First-principles data

Formula, Space group, Case, measured, Theory, Remark, Result
ordered K1.5Na0.5SnO3, "C2/m, No. 12", -, -, DFT-r2SCAN, -, shear modulus μ 52 GPa; elastic modulus 131 GPa
InNa3O3, "P-1, No. 2", -, -, DFT-HSE06, -, total magnetic moment per atom 0.00 μ_B/atom
In2NaO12P3Zn, "C2/c, No. 15", -, -, DFT-r2SCAN, -, total magnetic moment per atom 0.00 μ_B/atom
GeTe5Zn4, "I-4, No. 82", -, -, r2SCAN+rVV10, -, density 5.41 g/cm³; E_hull (compound itself excluded from the hull) 105 meV per atom; E_coh 2.67 eV per atom
tantalum(V) nitride, "Cmcm, No. 63", -, volume = 12.73 Å³/atom (diffraction), r2SCAN+rVV10, -, cell volume per atom 12.7 Å^3/atom
Ni16Si7V6 G-phase, -, compare: elements, -, DFT (LDA), -, V_LDA 10.92 Å^3/atom; E_form calculated within the LDA -0.530 eV per atom; highest LDA on-site magnetic moment 0.19 Bohr magnetons
La3N11Si6, "P4bm, No. 100", -, -, "r2SCAN+U, at the ground state's structure", -, predicted Ce³⁺ 5d level position below the host CBM 0.56 eV
Al2F7S2Sc2, "I4/mmm, No. 139", -, -, SCAN, -, density 3.12 g/cm³; total DOS at the Fermi energy 0.16 per eV per atom
Al2As4HgSi, "I-4, No. 82", -, -, r2SCAN+rVV10, -, shear modulus μ 39 GPa; elastic modulus 100 GPa
RbS10TaW4, "Amm2, No. 38", -, -, r2SCAN+rVV10, -, K0 40 GPa
Gd24Ga8O47, Pm, -, -, DFT-r2SCAN, -, cell volume per atom 14.0 Å^3/atom
GeMoO5, "C2/c, No. 15", -, -, r2SCAN+U, -, total magnetic moment per atom 0.00 μ_B/atom
GaHf4N2PbTl, "P3m1, No. 156", (0001) face, -, DFT-r2SCAN, "on the Tl side of (0001), next to Tl", activation barrier Ea for dissociative adsorption of H2(g) calculated with the r2SCAN functional 1.5 eV; r²SCAN co-adsorption energy of adjacent H2 fragments 0.98 eV; r2SCAN TS energy for H2 dissociation relative to the gas-phase molecule and clean surface 1.50 eV
CsGeLi10MgS16Sb3, "P-1, No. 2", -, -, r2SCAN+rVV10, -, shear modulus μ 11 GPa; elastic modulus 30 GPa
BCo3GeY, "P6/mmm, No. 191", (0001) face, -, DFT-r2SCAN, -, surface energy γ 1.89 J m-2
Ta2WAu, P4/nmm, -, -, DFT-r2SCAN, -, K0 234 GPa